Q: What does optPBE-vdW give for CaIrCoSi₂ in F222, orthorhombic (ordered F222 structure) (remark: doubtful: it includes the strain energy of another functional's geometry)?
A: The ΔE_f is -0.7 eV atom⁻¹.

In the lab, Lu2Si2O7 (C2/m) shows a volume of 12.51 Å³/atom (293 K, diffraction).
Q: What does HSE06 hybrid DFT give for thortveitite-type lutetium disilicate?
A: The cell volume per atom is 13 Å³ per atom.